First-principles data

| crystal | space group | case | functional | remark | magnetic moment [μB per atom] | measured |
|---|---|---|---|---|---|---|
| Gd-Fe-Al-Ga compound Gd3Fe3AlGa2 | Amm2 | - | DFT-PBEsol | doubtful | 2.39 | - |
| Ag2Sb2MnS6 | C2/m | - | DFT-PBEsol | - | 0.30 | - |
| MnIrPt6 | I4/mmm | +1.2% biaxial strain in the (001) plane | DFT-PBEsol | - | 0.00 | - |
| chromium manganese selenide CrMnSe4 | C2/m | - | r2SCAN+rVV10 | - | 0.88 | - |
| Hf-Mn compound Hf4Mn | Ibam | biaxial ε∥ = +0.5%, (001) plane | DFT (r2SCAN) | - | 0.25 | - |
| W-Ru-Co compound W2Ru7Co | P3m1 | sheared by +4.5% between the [1-100] and [0001] axes | BEEF-vdW | - | 0.05 | - |
| Ag3CrH6 | C2/m | - | PBEsol+SOC | - | 0.30 | - |
| Rh-Co compound Rh5Co7 | P3m1 | - | PBEsol+SOC | - | 1.18 | - |
| Ta3Nb2CrC6 | P3m1 | -4.5% uniaxial strain along [1-100] | MS-PBEl | - | 0.17 | - |
| Sc-Co-Cu compound Sc4CoCu3 | P4/mmm | biaxial ε∥ = -1.2%, (001) plane | hybrid DFT (HSE06) | doubtful | 0.09 | - |
| Sc5Co4Pb | P4/mmm | - | mBEEF | - | 0.13 | - |
| TiMn2Te6 | C2/m | - | r2SCAN+rVV10 | - | 0.67 | - |
| Co-Ni compound Co4Ni | Immm | biaxial ε∥ = +0.8%, (100) plane | DFT (r2SCAN) | - | 1.61 | - |
| Cr-Ni-Au compound Cr2NiAu | P4/mmm | +2.4% [110] uniaxial strain | DFT-PBEsol | - | 0.00 | - |
| cobalt nickel oxide CoNi2O4 | Fd-3m | at the lattice parameters of CoFe2O4 | DFT (r2SCAN) | - | 0.71 | - |
| niobium manganese telluride NbMn3Te4 | P-43m | - | LDA+SOC | - | 1.40 | - |
| NiCO5 | P1 | spins 90° spiral | r2SCAN+rVV10 | - | 0.00 | - |
| PuRhAl | P-62m | - | HISS | not the ground state | 1.77 | - |
| Mg-Er-Cu compound MgErCu2 | Fm-3m | - | WC | not the ground state | 0.61 | - |
| Co-Pt-Ni-Al compound Co2Pt2NiAl5 | Amm2 | -1.2% [010] uniaxial strain | DFT (r2SCAN) | - | 0.19 | - |
| Ti-Cu-Al compound TiCu2Al | P4/mmm | - | DFT (LDA) | - | 0.00 | - |
| manganese rhodium cobalt germanide MnRhCoGe | F-43m | -2% [111] uniaxial strain | v2-sregTM | - | 1.25 | MnRhCoGe (LiMgPdSn-type (Y-type) cubic Heusler, F-43m): saturation moment per atom = 1.225 μB (5 K, vibrating sample magnetometry up to 50 kOe) |
| neodymium sulfide NdS3 | Cmcm | under 0.5 GPa | rev-vdW-DF2 | - | 0.72 | - |
| Ti-Fe-Co-Ir compound Ti8Fe6CoIr | I4/mmm | - | DFT (r2SCAN) | doubtful | 0.13 | - |